DFT results

Task: estimate the PBEsol result for a Ge atom occupying an O lattice site (Ge_O) (site 1 of 2) in trirutile ZnTa2O6 (1 in 24).
Answer: calculated width of the largest electronic gap close to EF 1.484 eV and calculated energy gap between occupied and unoccupied states 0.493 eV
As measured, undoped ZnTa2O6 (Pbcn) has a band gap of 4.36 eV.

Task: estimate the LAK result for Br substituting for Te (next to 1 Bi and 5 Sb) in a sheet of BiSb3Se4Te2 (1 in 4).
Answer: calculated width of the largest electronic gap close to EF 0.737 eV and calculated energy gap between occupied and unoccupied states 0.000 eV

Task: estimate the LDA result for a Sb atom occupying a Se lattice site (Sb_Se) (site 3 of 3) in BaSe3 (Pc) (1 in 24).
Answer: calculated width of the largest electronic gap close to EF 0.399 eV and calculated energy gap between occupied and unoccupied states 0.000 eV
Experiment gives undoped BaSe3 (P-421m) a band gap of 1.6 eV (powder, optical absorption edge).

Q: What does PBE0-1/3 give for BaThP2O8 (C2/c)?
A: The calculated width of the largest electronic gap close to EF is 9.228 eV and the calculated energy gap between occupied and unoccupied states is 9.228 eV.

Task: estimate the GW (G0W0@r2SCAN) result for ZrTiSi2O8 (Cm).
Answer: calculated width of the largest electronic gap close to EF 5.510 eV and calculated energy gap between occupied and unoccupied states 5.510 eV

Task: estimate the r2SCAN+D3(BJ) result for wurtz-stannite Cu2CdSiSe4.
Answer: calculated width of the largest electronic gap close to EF 0.868 eV and calculated energy gap between occupied and unoccupied states 0.868 eV

Q: What does LDA give for a Br atom occupying an I lattice site (Br_I) (site 1 of 3) in ordered Cs0.2Rb0.8I (Immm) (1 in 15)?
A: The calculated width of the largest electronic gap close to EF is 3.449 eV and the calculated energy gap between occupied and unoccupied states is 3.449 eV.

Q: What does GAM give for Al2Te2ClBr (Cm)?
A: The calculated width of the largest electronic gap close to EF is 2.076 eV and the calculated energy gap between occupied and unoccupied states is 2.076 eV.